La3Ru4Sn13 (Pm-3n): theory against experiment

Debye temperature
- calculated, DFT (r2SCAN): 257 K
- lab: 150 K (polycrystal, calorimetric, T³ term of low-temperature specific heat)